Calculated properties

| Formula | Space group | Case | measured | Functional | Remark | Result |
|---|---|---|---|---|---|---|
| tetragonal LaMn2AlGaGe | P4mm, no. 99 | - | - | LDA | - | net magnetic moment μ 0.19 μ_B/atom |
| ZrAuIn | P63mc | - | - | rSCAN | doubtful: it includes the strain energy of another functional's geometry | formation energy per atom -0.53 eV per atom |
| AlGa3P2Sb2 | C2 | -2% biaxial strain in the (100) plane | - | HSE06 | - | theoretical bandgap energy 1.69 eV |
| orthorhombic NbHfB2 | Amm2, no. 38 | on the lattice of NbWB2 | - | r²SCAN | - | theoretical bandgap energy 0.00 eV |
| tetragonal CsLiS | P4/nmm, no. 129 | - | - | HSE06 | - | theoretical direct band gap 3.662 eV |
| Hg4Se3S | Amm2 | -3% uniaxial strain along [010] | - | PBEsol | - | V/N 29.1 Å³/atom |
| In3Ga4Sb7 | R3m | - | - | r²SCAN | - | mass density 5.543 g/cm3; mean nearest-neighbour (NN) spacing 2.695 Å; a-axis lattice constant 4.466 Å; unit cell dimension c 76.77 Å; mean distance between the antimony site and the 4 closest atoms 2.739 Å |
| orthorhombic AlVO4 | Cmcm, no. 63 | - | - | PBEsol | - | formation energy per atom -2.69 eV per atom |
| orthorhombic CrSi2 | Fddd, no. 70 | +1% biaxial strain in the (001) plane | unstrained CrSi2 (C40 hexagonal, P6222): band gap 0.35 eV (indirect) | HSE06 | - | theoretical bandgap energy 0.75 eV |
| GaGeIO6 | P312 | - | - | SevenNet-l3i5 (machine-learned potential) | - | formation energy per atom -0.86 eV per atom |
| BN | Fmm2 | - | BN (hexagonal (α-BN), P63/mmc): band gap 6.0 eV (approximate) | BEEF-vdW | doubtful: it relaxed to a cell whose proportions differ from the given one's by over 8% | theoretical bandgap energy 4.13 eV |
| orthorhombic Sc2Co2MnRuGe4 | C222, no. 21 | - | - | MACE-MPA-0 (machine-learned potential) | not the ground state | V/N 15.7 Å³/atom |
| trigonal ZrSSe | P3m1, no. 156 | - | - | PBE0 | - | theoretical direct band gap 2.746 eV |
| rhombohedral Sb2S2Se | R-3m, no. 166 | -0.75% biaxial strain in the (0001) plane | - | LDA | doubtful: it relaxed to a cell whose proportions differ from the given one's by over 8% | strain energy 0.870 meV atom⁻¹; average in-plane stress (σ_xx + σ_yy)/2 (tensile > 0) -0.787 GPa |
| MoHgInF6 | P312 | - | - | r2SCAN+rVV10 | doubtful: it relaxed to a cell whose proportions differ from the given one's by over 8% | V/N 19.5 Å³/atom |
| tetragonal Au2In3Ag | P-4m2, no. 115 | - | - | r²SCAN | - | mass density 10.25 g/cm3; mean nearest-neighbour (NN) spacing 2.809 Å; a-axis lattice constant 4.595 Å; unit cell dimension c 6.493 Å; mean distance between the silver site and the 4 closest atoms 2.825 Å |
| hexagonal HfScB4 | P6/mmm, no. 191 | - | - | HSE06 | - | formation energy per atom -1.01 eV per atom |
| tetragonal Pt5SiAs | P4/mmm, no. 123 | - | - | HSEsol | - | theoretical bandgap energy 0.00 eV |
| rhombohedral ordered HgSe0.75Te0.25 | R3m, no. 160 | - | - | BEEF-vdW | without LO-TO splitting | ω_max(Γ) 153 cm⁻¹ |
| Li2ZnGeTe4 | I-42m | - | - | PET-MAD-S 1.6 (machine-learned potential) | - | bulk elastic modulus 30 GPa |
| InAl3P2Sb2 | Cm | - | - | PET-OMat-S (machine-learned potential) | - | elastic-constant Debye temperature T_D 317.5 K |
| orthorhombic B19 TiNi | - | - | TiNi (P21/m): volume 13.64 Å³/atom (diffraction) | r²SCAN | - | V/N 13.4 Å³/atom |
| monoclinic Cs2BaSn2Te4 | C2/m, no. 12 | - | - | HSE06 | - | V/N 43.4 Å³/atom |
| cubic ScNi5 | F-43m, no. 216 | - | - | HISS | - | theoretical bandgap energy 0.00 eV |
| trigonal CdZn2Se3 | P3m1, no. 156 | at 3 GPa | - | WC | - | theoretical bandgap energy 0.76 eV |
| orthorhombic Sr2CuIrIn4 | Amm2, no. 38 | - | - | PBEsol | - | theoretical bandgap energy 0.00 eV |
| monoclinic Ca4TeSBr2 | P2/m, no. 10 | - | - | LDA | - | density of electronic states g(E) within roughly 0.4 eV on either side of the Fermi level 0.461 states/eV per atom; highest phonon frequency at q = 0 for the cell used in the calculation 271.0 cm⁻¹ |
| orthorhombic NbPd2 | Immm, no. 71 | at 4 GPa | - | r2SCAN+SOC | - | density of electronic states g(E) within roughly 0.2 eV on either side of the Fermi level 0.579 states/eV per atom; Fermi velocity averaged over the Fermi surface 5.797 10⁵ m/s |
| Zr2Se | P63/mmc | - | Zr2Se (Pnnm): volume 19.98 Å³/atom (diffraction) | LDA | - | V/N 20.6 Å³/atom |
| tetragonal ordered Hf2.5Ti0.5Sn | I4/mmm, no. 139 | - | - | PBEsol | - | theoretical bandgap energy 0.00 eV |
| tetragonal LiLa2AuO2Te2 | P-4m2, no. 115 | +1.5% biaxial strain in the (001) plane | - | MS-B86bl | - | V/N 22.0 Å³/atom |
| monoclinic AlNbO4 | C2/m | -2% biaxial strain in the (001) plane | AlNbO4 (C2/m): a = 12.156, b = 3.735, c = 6.489 Å (X-ray powder diffraction, on the paper's own axes) | r²SCAN | - | a-axis lattice constant 11.89 Å; lattice parameter b 3.691 Å; unit cell dimension c 6.558 Å; mass density 4.449 g/cm3; mean nearest-neighbour (NN) spacing 1.834 Å; minimum first-shell distance around O 1.793 Å |